Simulation summary

RbLi2BiCl6 (space group R-3), Sb substituting for Bi, 1 in 4
functional: HSE06
calculated widest band gap in the vicinity of the Fermi level: 4.201 eV
calculated E_gap (HOMO-LUMO): 4.201 eV

Ruddlesden–Popper Ti₃Sr₄O₁₀, Br at the O position (Br_O) (site 1 of 4), Br doping level: 10%
functional: HSE06
remark: doubtful
calculated widest band gap in the vicinity of the Fermi level: 2.111 eV
observed: Ti3Sr4O10 (I4/mmm): band gap = 3.39 eV (film, 49.3 nm, in the basal plane, ellipsometry and reflectivity)

Fr2NaAlCl6 (space group Fm-3m), Ca substituting for Na, 1 in 4
functional: LDA
calculated widest band gap in the vicinity of the Fermi level: 3.580 eV
calculated E_gap (HOMO-LUMO): 0.000 eV

pyrochlore In₂Ge₂O₇, Pt at the In position (Pt_In), substituted fraction x = 1/8
functional: HISS
calculated widest band gap in the vicinity of the Fermi level: 3.433 eV
calculated E_gap (HOMO-LUMO): 3.433 eV
total spin magnetic moment of the cell: 1 μB
largest local spin magnetic moment μ_spin: 0.617 μB
observed: undoped In2Ge2O7 (C2/m): band gap = 4.43 eV

Mg2Cd2S3Se (space group Cm), neutral Mg vacancy (next to 3 S and 1 Se), 32-atom cell
functional: r2SCAN+rVV10
calculated widest band gap in the vicinity of the Fermi level: 1.164 eV
calculated E_gap (HOMO-LUMO): 0.240 eV

ordered Cs₀.₅Rb₀.₅CdSb (space group P3̄m1), Ge at the Sb position (Ge_Sb), substituted fraction x = 1/8
functional: DD-r2SCANH
remark: doubtful: the run may have ended in a false, metastable or unconverged electronic or spin state
calculated widest band gap in the vicinity of the Fermi level: 0.516 eV
calculated E_gap (HOMO-LUMO): 0.000 eV
total spin magnetic moment of the cell: 0.000 μB
largest local spin magnetic moment μ_spin: 0.000 μB

BaZnS2O8 (space group P-3), neutral S vacancy, 36-atom cell
functional: PBEsol+SOC
remark: doubtful
calculated widest band gap in the vicinity of the Fermi level: 2.278 eV

triclinic WCuO₄
functional: HSE06
remark: not the ground state; doubtful
calculated widest band gap in the vicinity of the Fermi level: 2.875 eV
observed: band gap = 2.25 eV

CdNaSbS₃ (space group C2/c), neutral S vacancy (V_S) (4-fold site), 24-atom supercell
functional: HISS
calculated widest band gap in the vicinity of the Fermi level: 1.928 eV
calculated E_gap (HOMO-LUMO): 1.928 eV

Ba2Sc2O5 (space group P4/mmm), Sr substituting for Sc, 1 in 8
functional: DSH
calculated widest band gap in the vicinity of the Fermi level: 2.464 eV
calculated E_gap (HOMO-LUMO): 1.383 eV
total spin magnetic moment of the cell: 1 μB
largest local spin magnetic moment μ_spin: 0.262 μB

TiHf₂N₂O₃ (space group Amm2), neutral O vacancy (V_O) (site 1 of 4), 48-atom supercell
functional: HSE06
remark: doubtful
calculated widest band gap in the vicinity of the Fermi level: 1.652 eV

1T-SnSe₂, W at the Sn position (W_Sn), substituted fraction x = 1/9
functional: HLE17
calculated widest band gap in the vicinity of the Fermi level: 0.392 eV
calculated E_gap (HOMO-LUMO): 0.000 eV
observed: undoped SnSe2 (P-3m1): band gap = 1.0 eV

CuSrTeF (space group P4/nmm), Sb at the Te position (Sb_Te), substituted fraction x = 1/8
functional: PBEsol+U+D3(BJ)
calculated widest band gap in the vicinity of the Fermi level: 1.643 eV
calculated E_gap (HOMO-LUMO): 0.000 eV

Hf2SnSe6, neutral Se vacancy in a sheet, 36-atom cell
functional: HSE06
calculated widest band gap in the vicinity of the Fermi level: 1.073 eV
calculated E_gap (HOMO-LUMO): 1.073 eV

beta-K2SO4-type Ba₂SiO₄, Ca at the Ba position (Ca_Ba) (7-fold site), substituted fraction x = 1/8
functional: PBEsol
calculated widest band gap in the vicinity of the Fermi level: 4.838 eV
calculated E_gap (HOMO-LUMO): 4.838 eV

ZnSr₂O₂I₂ (space group C2/m), Cd at the Zn position (Cd_Zn), substituted fraction x = 1/6
functional: HSE06
calculated widest band gap in the vicinity of the Fermi level: 4.210 eV
calculated E_gap (HOMO-LUMO): 4.210 eV

Pb₃Se₂Te (space group P2/m)
functional: evGW@r2SCAN
calculated widest band gap in the vicinity of the Fermi level: 0.359 eV
calculated E_gap (HOMO-LUMO): 0.359 eV

ordered Cd₀.₁₂₅Hg₀.₅Zn₀.₃₇₅S (space group P3m1)
functional: DSH
calculated widest band gap in the vicinity of the Fermi level: 1.418 eV
calculated E_gap (HOMO-LUMO): 1.418 eV

BeO (space group P4₂/mnm), As at the Be position (As_Be), substituted fraction x = 1/16
functional: HSE12
calculated widest band gap in the vicinity of the Fermi level: 2.667 eV
calculated E_gap (HOMO-LUMO): 2.667 eV
total spin magnetic moment of the cell: 1 μB
largest local spin magnetic moment μ_spin: 0.432 μB
observed: undoped BeO (P63mc): band gap = 10.6 eV

SiO2 (space group Pmma), N substituting for O (site 2 of 4), 1 in 24
functional: HSE06
calculated widest band gap in the vicinity of the Fermi level: 3.425 eV
calculated E_gap (HOMO-LUMO): 2.872 eV
total spin magnetic moment of the cell: 1 μB
largest local spin magnetic moment μ_spin: 0.610 μB
observed: undoped SiO2 (hexagonal, P3121): band gap = 8.9 eV (direct)

Te (space group P212121), Sb substituting for Te (site 2 of 4), 1 in 32
functional: HSE06
calculated widest band gap in the vicinity of the Fermi level: 0.928 eV
calculated E_gap (HOMO-LUMO): 0.000 eV
observed: undoped Te (trigonal): band gap = 0.33 eV (300 K, direct)

LiN3 (space group C2/m), Mg substituting for Li, 1 in 12
functional: M05
calculated widest band gap in the vicinity of the Fermi level: 4.707 eV
calculated E_gap (HOMO-LUMO): 0.000 eV

La2PoH4 (space group R-3m)
functional: r2SCAN
calculated widest band gap in the vicinity of the Fermi level: 1.845 eV
calculated E_gap (HOMO-LUMO): 1.845 eV

Cu2CdSnSe3Te (space group P1), Bi substituting for Sn, 1 in 5
functional: vdW-DF2
calculated widest band gap in the vicinity of the Fermi level: 0.221 eV
calculated E_gap (HOMO-LUMO): 0.000 eV

ordered Ga₇.₅Al₄.₅Se₆S₅P (space group Cm), two widely spaced dopants
functional: r2SCAN
calculated widest band gap in the vicinity of the Fermi level: 0.586 eV
calculated E_gap (HOMO-LUMO): 0.000 eV

Nb₄Ba₅O₁₅ (space group P3̄m1), Zr at the Nb position (Zr_Nb) (3-fold site), substituted fraction x = 1/4
functional: DD-RSH-CAM
calculated widest band gap in the vicinity of the Fermi level: 3.091 eV
calculated E_gap (HOMO-LUMO): 0.000 eV
total spin magnetic moment of the cell: 1 μB
largest local spin magnetic moment μ_spin: 0.380 μB
observed: undoped Nb4Ba5O15 (P-3m1): band gap = 3.59 eV (powder, UV-vis diffuse reflectance)

PdRb₂I₂Br₄ (space group I4/mmm), Cl at the Br position (Cl_Br), substituted fraction x = 1/16
functional: HSE06
calculated widest band gap in the vicinity of the Fermi level: 1.302 eV
calculated E_gap (HOMO-LUMO): 1.302 eV

MnCuRbTe₂ (space group Imm2), neutral Te antisite on the Mn site (Te_Mn), 30-atom supercell
functional: r2SCAN
calculated widest band gap in the vicinity of the Fermi level: 0.455 eV
calculated E_gap (HOMO-LUMO): 0.455 eV

ordered Ge₀.₇Si₀.₃ (space group I4̄m2)
functional: PBEsol
calculated widest band gap in the vicinity of the Fermi level: 0.328 eV
calculated E_gap (HOMO-LUMO): 0.328 eV

IrN₂ (space group P2₁/c), B at the N position (B_N) (site 1 of 2), substituted fraction x = 1/24
functional: HSE06
remark: doubtful: the cell isn't fully relaxed
calculated widest band gap in the vicinity of the Fermi level: 0.830 eV
calculated E_gap (HOMO-LUMO): 0.830 eV

Cd₃Mg₃SSe₅ (space group Cm)
functional: GW (G₀W₀@r2SCAN)
calculated widest band gap in the vicinity of the Fermi level: 2.680 eV
calculated E_gap (HOMO-LUMO): 2.680 eV

Rb2LaBiS4 (space group P2/m), neutral Bi-on-La antisite, 32-atom cell
functional: r2SCAN+D4
calculated widest band gap in the vicinity of the Fermi level: 2.208 eV
calculated E_gap (HOMO-LUMO): 2.208 eV